First-principles data

Formula  Symmetry  Theory  Result  measured
Li2MgFeO4  P2/c  r²SCAN+U  calculated lowest direct bandgap 1.20 eV  -
HfNb₂O₇  P2₁/c  r²SCAN+rVV10  calculated lowest direct bandgap 3.24 eV  -
Mn(NH₂)₂  P4₂/nmc  DFT-HSE06  calculated lowest direct bandgap 3.49 eV  -
CsFeO₂  Ima2  r²SCAN+U  calculated lowest direct bandgap 3.78 eV  -
Ba₂Ca₂Sb₂O  I4/mmm  DFT-HSE06  calculated lowest direct bandgap 0.99 eV  -
Tl₆Ba₆Hf₄IrTa₇O₃₆  R3̄m  DFT-HSE06  calculated lowest direct bandgap 3.02 eV  -
Na₂BaTc₂O₃(PO₄)₂  R32  DFT-HSE06  calculated lowest direct bandgap 3.06 eV; crystal density 4.50 g/cm3  -
CaPd₃Ti₄O₁₂  Im3̄  DFT-HSE06  calculated lowest direct bandgap 2.14 eV; calculated band-gap energy (incl. SOC) 2.12 eV  -
Mg2AlCr2F15  P1  r²SCAN+U  calculated lowest direct bandgap 0.40 eV  -
w-BN  P63mc  HSE06+D3  calculated lowest direct bandgap 10.08 eV; crystal density 3.58 g/cm3; decomposition energy ΔE_d (compound minus competing phases) 19 meV/atom  density 3.487 g/cm³ (wurtzite); BN (hexagonal (layered), P63/mmc): smallest direct gap 6.42 eV (film, 300 K, photocurrent excitation spectroscopy)
Tl₄Ca₃O₉  Cm  DFT-r2SCAN  calculated lowest direct bandgap 1.31 eV  -
TlInSiF₆  P3m1  DFT-HSE06  calculated lowest direct bandgap 5.02 eV  -